First-principles data

When Cd3PCl3 (space group Pm-3m) is calculated with HSE06, the theoretical direct band gap is 1.76 eV.
We ran r2SCAN on lead tungsten oxide (Pb2WO5) (space group C2/m) and found that its theoretical direct band gap is 3.59 eV. Experimentally, Pb2WO5 (C2/c) has a band gap of 3.4 eV (powder, UV/Vis reflectance edge).
When PaO2F (space group P3m1) is calculated with HSE06, the theoretical direct band gap is 5.17 eV.
We ran r2SCANh on tungsten sulfoselenide (space group R3m) and found that its theoretical direct band gap is 2.24 eV and its density is 8.06 g/cm^3. When WSeS (alloy, P63/mmc) is measured, the optical gap is 1.77 eV (1 layer, micro-photoluminescence peak).
When BFO (space group Pmc2_1) is calculated with r2SCAN+U, the theoretical direct band gap is 2.95 eV.
When LaMnAsSe (space group Pmmn) is calculated with HSE06, the theoretical direct band gap is 0.74 eV.
We ran HSE06 on ThNBr (space group P4/nmm) and found that its theoretical direct band gap is 3.79 eV.
We ran PBE on KCr3Se3S2 (space group P2_1/m) and found that its theoretical direct band gap is 0.98 eV.
When BeAlBO4 (space group I2_12_12_1) is calculated with HSE06, the theoretical direct band gap is 7.91 eV.
When rubidium chromium chloride (RbCrCl3) (space group C2/m) is calculated with r2SCAN+U+rVV10, the theoretical direct band gap is 1.36 eV.
We ran r2SCAN+rVV10 on cesium tantalum sulfide (CsTaS3) (space group P6_3mc) and found that its theoretical direct band gap is 0.55 eV.
When cesium zirconium bromide (Cs4Zr3Br12) (space group R-3m) is calculated with r2SCAN+rVV10, the theoretical direct band gap is 0.27 eV.